Computed values

Q: What does r²SCAN give for NaCl-type ZrAs?
A: The incompressibility is 126 GPa.

Q: What does r²SCAN give for NaInS2 (R-3m)?
A: The average volume per atom is 21.0 A^3/atom.
Experiment gives it a volume of 20.76 Å³/atom (diffraction).

Q: What does r2SCAN+rVV10 give for a (001)-oriented PdSeS surface (P212121)?
A: The ionisation energy is 5.04 eV.

Task: estimate the r2SCAN+rVV10 result for IrPt3Ag4As (Amm2) (temperature: 700, phases: crystal).
Answer: AIMD crystal volume at 700 K 16.68 A^3/atom

Q: What does r²SCAN give for a (10-11)-oriented PON surface (R32)?
A: The ionisation energy is 8.01 eV.

Task: estimate the r²SCAN result for a (10-11)-oriented Zr2AlN MAX phase surface.
Answer: work function φ 3.86 eV

Task: estimate the a learned potential, on a structure that the potential relaxed and DFT didn't result for CaMo2O4 (P-1).
Answer: mean atomic volume of the structure optimised with a machine-learned potential and not with DFT 12.01 A^3/atom, ΔE_f with both energy and relaxation from an ML potential instead of DFT -2.354 eV per atom and ΔE_MLIP vs. competing phases (MLIP-relaxed, not DFT-relaxed) -16 meV/atom

Q: What does the Boltzmann equation for a metal (r2SCAN, scaled by Ziman's formula, with PBEsol's spin-orbit correction) give for TiSiTe (P-3m1)?
A: The Ziman resistivity ρ_e-ph at T = 77 K (r²SCAN plus SOC correction, if any) is 15.48 micro-ohm cm.

Task: estimate the Boltzmann equation in r2SCAN+U result for CoCrB2O6 (C2/c).
Answer: relative contribution of phonon coherences to the lattice thermal conductivity at 300 K (BTE, r2SCAN+U) 1.12 % and mean fractional linewidth ⟨Γ/ω⟩ at T = 300 K from the r2SCAN+U phonon Boltzmann equation 0.64 %

Task: estimate the HSE result for BiMgBeO2(AsO4) (P21/c).
Answer: formation energy from the elements -1.90 eV per atom

Task: estimate the r²SCAN result for TiWO5 (Cm).
Answer: incompressibility 146 GPa

Task: estimate the Boltzmann equation in PET-OMat, on a structure that the potential relaxed and DFT didn't result for Rb2Ni2Se3O12 (P213) (temperature: 300).
Answer: average phonon thermal conductivity at 300 K from Boltzmann transport with an ML potential 0.81 W m-1 K-1, κ_L along the highest-κ_L direction (BTE, MLIP, 300 K) 0.81 W m-1 K-1, Boltzmann-transport lattice thermal conductivity κ_l along the poorest-conducting direction at 300 K from a machine-learned force field 0.81 W m-1 K-1, ratio of maximum to minimum directional lattice thermal conductivity at 300 K from the Boltzmann transport equation with a machine learning interatomic potential 1.00, average isotopically pure lattice thermal conductivity at 300 K (BTE, machine-learning potential) 0.81 W m-1 K-1 and average phonon linewidth-to-frequency ratio at 300 K from the Boltzmann transport equation with a machine-learned interatomic potential 6.76 %

Q: What does r2SCAN+rVV10 give for a (100)-oriented CsRbMgCd2Te4 surface (P212121)?
A: The surface energy per unit area is 0.14 J/m^2.

Q: What does r²SCAN give for ZrNbCu (P4/nmm)?
A: The average volume per atom is 17.5 A^3/atom.

Task: estimate the r2SCAN, with independent particles result for TaNbAs2 (Imm2).
Answer: k_film(193 nm) 2.67, Re(ñ) of the film at 193 nm 2.27 and thickness giving an optical density (OD) of 3 at a wavelength of 193 nm 39 nm

Task: estimate the r²SCAN result for Ag4ZnAl3 (P-6m2).
Answer: average volume per atom 16.2 A^3/atom

Q: What does r2SCAN+U give for Fe2Cr2As2O9 (Pbam)?
A: The calculated E_g^dir is 2.09 eV.

Q: What does r²SCAN give for Ni4SiB (Pm)?
A: The volumetric mass density is 7.82 g/cm³, the ΔE vs. competing phases is 18 meV/atom, the energy of cohesion is 5.31 eV per atom and the DOS(E_F) is 0.48 per eV per atom.

Task: estimate the HSE06, of the electrons alone, at long wavelengths result for AuBSe2 (Pna21).
Answer: refractive index anisotropy (Δn) 0.332 and optical refractive index 2.915

Q: What does rev-vdW-DF2 give for ZnMoN2 (R3m)?
A: The volumetric mass density is 7.47 g/cm³ and the ΔE vs. competing phases is 8 meV/atom.

Q: What does r2SCAN with the coupling to phonons give for Ti4NbO5 (C2/m) (spin-orbit: if heavy)?
A: The γ (r2SCAN, with SOC correction if any) is 18.17 mJ/(mol K²).

Task: estimate the r²SCAN result for Nb2Mo2C3 (Cmmm).
Answer: net magnetization 0.00 Bohr magnetons per atom

Task: estimate the anisotropic Eliashberg theory in r2SCAN result for Ca4ZnSi7 (C2).
Answer: anisotropic Migdal–Eliashberg critical temperature T_c (r²SCAN, SOC-corrected where applicable) 0.4 K

Q: What does r2SCAN+U give for Mg2VO3 (Fddd)?
A: The largest atom-resolved magnetic moment is 2.19 μB, the saturation magnetization is 0.00 T and the energy advantage of parallel spin alignment over the best alternative arrangement is -199 meV per magnetic atom.